Calculated properties

Compound	Space group	System	Method	Remark	Result	experiment
monoclinic InGaAl2P3Sb	No. 8	-	PET-OMat-S (machine-learned potential)	-	longitudinal wave velocity of the polycrystalline aggregate 5.353 km s⁻¹; shear sound speed (polycrystalline) 3.032 km s⁻¹; Debye temperature (elastic) 347.2 K	-
monoclinic CaPdBr5	No. 15	-	vdW-DF2	doubtful: it relaxed to a cell whose proportions differ from the given one's by over 8%	N(E) within ~0.4 eV of E_F 0.263 states/eV per atom	-
Mn3Rh	Pm-3m	+2.25% biaxial strain in the (001) plane	DFT (PBEsol)	doubtful	V/N 12 Å³/atom	-
rhombohedral InGa2AlAs4	No. 160	-	DFT (PBEsol)	-	formation energy -0.3 eV per atom	-
monoclinic Cu2Au2SnPbO4	No. 5	-	DFT (PBEsol)	-	wavenumber of the lowest-lying optical phonon at the Brillouin zone centre (negative if imaginary) 26.65 1/cm	-
tetragonal CaHfSb	No. 129	-	LAK	doubtful: it includes the strain energy of another functional's geometry	formation energy -0.6 eV per atom	-
rhombohedral Hf5Ga2C3	No. 166	-	r2SCAN meta-GGA	-	lattice parameter along the a axis 3.287 angstrom; lattice constant c 49.67 angstrom; mass density 11.45 g/cm³; average nearest-neighbor distance ⟨d_NN⟩ 2.393 angstrom; shortest C–neighbor distance in the first coordination shell 2.229 angstrom; first-shell C bond distance (max.) 2.351 angstrom	-
trigonal IrSF	No. 156	4 GPa	GW (G0W0@r2SCAN)	-	calculated band-gap energy 2.2 eV	-
Cd2Zn3Se3Te2	R3m	-1% biaxial strain in the (11-20) plane	DFT (PBEsol)	-	V/N 27 Å³/atom	-
tetragonal BaRh2P2	No. 139	-	PBEsol+DMFT	-	calculated band-gap energy 0.0 eV	band gap 0 eV (a metal, no gap)
NiInCu2	I-4m2	-	r2SCAN meta-GGA	-	basal-plane ρλ 7.769 10⁻¹⁶ Ω m²; ρλ along the c-axis 6.948 10⁻¹⁶ Ω m²	-
monoclinic Hf3SnO8	No. 12	-	HSE06 hybrid DFT	-	V/N 12 Å³/atom	-
hexagonal SrHOBr	No. 186	-	DFT-LDA	-	electron effective mass 0.33 mₑ	-
orthorhombic ScAl3N4	No. 38	uniaxially strained by -2.4% along [010]	HSE06+BSE	-	refractive index n at 589 nm with electron-hole interaction 2.394	-
cubic tetrabromostannane	No. 215	-	HSE06+BSE	-	lowest direct exciton binding energy 1.789 eV; energy of the first bright exciton 2.307 eV	-
1T-platinum ditelluride	-	-	HSEsol	-	calculated band-gap energy 0.0 eV	PtTe2 (1T monolayer, P-3m1): band gap 0.51 eV (monolayer, film, scanning tunneling spectroscopy)